Calculated properties

formula & symmetry & system & experimental value & theory & result \\
\hline
HgAs$_2$O$_6$ & P$\bar{3}$1m & - & volume = 11.28 Å³/atom (293 K, diffraction) & r2SCAN+D4 & volume 11 Å³/atom \\
ThRu2Si2 & I4/mmm & (001) surface, another cut & - & r2SCAN+rVV10 & surface energy 2.1 J/m2 \\
MgRu2S3 & I4/mmm & - & - & r2SCAN & bulk modulus 62 GPa \\
RbCa$_2$Mo$_2$O$_8$(OH)·H$_2$O & Cm & - & - & G₀W₀@r2SCAN, before the exciton & calculated band gap by G0W0, before the exciton 7.72 eV \\
Y$_2$MgSe$_4$ & Fd$\bar{3}$m & - & - & r2SCAN & density 4.37 g/cm³; energy above competing phases 2 meV/atom; cohesive energy 4.85 eV/atom \\
Ge$_3$Te$_4$ & R$\bar{3}$m & (01$\bar{1}$5)-oriented surface & - & r2SCAN+rVV10 & surface energy 0.4 J/m2 \\
Ba$_2$PtH$_4$ & Pbcm & - & - & r2SCAN & calculated band gap 1.0 eV \\
calcium fluoride phosphate (Ca$_5$(PO$_4$)$_3$F) & P6$_3$/m & - & bulk modulus = 94 GPa (fluorapatite, mineral, ultrasonic) & r2SCAN & bulk modulus 95 GPa \\
MoCr$_2$C$_2$ & Pnma & - & - & r2SCAN & formation energy 0.0 eV/atom \\
Sr2LaAlO5 & Fmmm & - & - & r2SCAN+U, at the ground state's structure & estimated depth of Ce³⁺'s 5d level below the conduction band 0.50 eV \\
KMg$_2$V$_4$Si$_8$O$_{24}$ & P2/m & - & - & r2SCAN & shear modulus 27 GPa; Young's modulus 71 GPa \\
LaYI$_4$Br$_2$ & C2 & - & - & an estimate of Ce³⁺'s light (r2SCAN+U ΔSCF and a learned potential's force constants, scaled to measurement) & estimated energy of Ce³⁺'s 5d-4f emission 3.12 eV \\